Simulation summary

Crystal & Symmetry & Case & Theory & Remark & Calculated bandgap [eV] & experimental value \\
\hline
WSTe & R3m & nanosheet, N = 2 layers & DFT-HSE06 & - & 0.55 & - \\
hexagonal graphite (C) & - & nanosheet, N = 4 layers & DFT-HSE06 & doubtful: the step to a band edge, which was taken from another method's bands, may not hold here & 0.00 & C (P63/mmc): band gap 0.0 eV (film, 1 layer, electrical transport in field-effect transistors) \\